Calculated properties

HSE06@PBE predicts that chalcopyrite ZGP in I-42d has a calculated VBM–CBM gap of 1.86 eV. Measurements on it find a band gap of 2.0 eV (single crystal, absorption edge and electroreflectance).

DFT (r2SCAN) gives the (10-10) surface of W2AlN in P63/mmc (7.4 Å film) (remark: doubtful: it includes the strain energy of another functional's geometry) a surface energy of 2.79 J m-2.

DFT-PBEsol predicts that TaNbMoCo9 in R3m has an average DOS within approximately ±0.4 eV of the Fermi level of 0.987 states/eV per atom and an E_mix (ref. Ta2MoCo9 and Nb2MoCo9, both R3m) of 0.199 meV/atom.

DFT-PBE gives HfTi2VO8 in Cm (remark: doubtful) a hole effective mass m_h* harmonically averaged over directions of 5.605 m0.

hybrid DFT (HSE06) gives Pb_{In} (site 3 of 3) in In3GaAlP5 in R3m (11.1% Pb doping) (remark: doubtful) a net spin magnetic moment per cell of 0.500 μB and a largest atomic spin magnetic moment of 0.067 μB.

DFT-PBEsol gives In2Ga2As3N in Fmm2 a ΔH_f of -0.16 eV atom⁻¹.

HSE06@PBE predicts that a (100) slab of Ga3PAs2 in Imm2 (film 4.0 angstroms in thickness) has a calculated minimum direct energy gap of 2.468 eV.

DFT-PBEsol gives the (100) surface of Mn2AlB2 MAB phase in Cmmm (4.3 Å film) a surface energy of 3.48 J m-2.

DFT (LDA) gives the (101) surface of RuCuAl4 in P4/mmm (10.0 Å film) (remark: doubtful: it includes the strain energy of another functional's geometry) a surface energy of 1.48 J m-2.

DFT-PBE predicts that neutral v_{Mg} (site 3 of 4) in MgZnO2 in P3m1 (cell size N_atoms = 48) (remark: doubtful: the moment doesn't fit the electron count, so bands are partly filled on this k-mesh) has a net spin magnetic moment per cell of 1.585 μB and a largest atomic spin magnetic moment of 0.241 μB.

PBE+D3(BJ) predicts that a sheet of 4H-NbSe2 in P-6m2 (2 layers) has a cleavage energy of 0.62 J m-2.

DFT-PBE gives WMoCuAl5 in P4/mmm a lattice constant a of 3.789 Å and a unit-cell edge length c of 8.252 Å.

HSE06@PBE predicts that neutral v_{O} (site 3 of 3) in a sheet of HfZrO3Te (cell size N_atoms = 24) has a calculated electronic gap between occupied and empty levels of 1.164 eV.

rVV10 gives TiNbSi4 in Amm2 (remark: doubtful: it includes the strain energy of another functional's geometry) a ΔH_f of -0.35 eV atom⁻¹.

DFT (LDA) gives the (110) surface of CsCl-type LaHg in Pm-3m (8.3 Å film) a calculated VBM–CBM gap of 0.00 eV.

DFT-PBEsol gives NaCrSe2 in R-3m a largest atomic spin magnetic moment of 2.794 μB. Experimentally, it has an ordered moment of 2.3 μB (for Cr, neutron diffraction).

rSCAN gives zinc-blende SiGe in F-43m a volume per atom of 21.4 Å3/atom.

WC gives a (11-20) slab of TiRh in P-6m2 (film 5.7 angstroms in thickness) an average DOS within approximately ±0.2 eV of the Fermi level of 1.048 states/eV per atom.

DFT (r2SCAN) gives neutral v_{Te} in rock-salt strontium telluride (cell size N_atoms = 32) a mean outward NN displacement Δr around the defect of -0.045 Å and a largest atomic shift in the host crystal of 0.045 Å.

DFT-PBEsol predicts that a (001) slab of lacunar spinel V4GaS8 in F-43m (film 9.6 angstroms in thickness) has an average DOS within approximately ±0.2 eV of the Fermi level of 0.531 states/eV per atom, a DOS spin polarization near E_F of -0.35 % and a largest atomic spin magnetic moment of 0.969 μB.

DFT (LDA) predicts that Sb_{S} (next to 3 Ga) in InGaS2 in R3m (7.14% Sb doping) (remark: doubtful) has a net spin magnetic moment per cell of 0.000 μB and a largest atomic spin magnetic moment of 0.000 μB.

PET-OMAD-S (machine-learned potential) gives Hf3ZrCN3 in R3m (remark: without LO-TO splitting) an ω_max(Γ) of 631 cm-1.

DFT (LDA) gives a (11-20) slab of cobalt aluminide in P-6m2 (film 6.8 angstroms in thickness) an average DOS within approximately ±0.2 eV of the Fermi level of 0.996 states/eV per atom and a largest atomic spin magnetic moment of 0.874 μB.

DFT-PBEsol gives a (001) slab of titanium monoselenide in Pnma (film 9.3 angstroms in thickness) a mean nearest-neighbour distance of 2.496 Å, a film thickness measured between the outermost atomic centers of 8.240 Å and a minimum nearest-neighbour distance of 2.447 Å.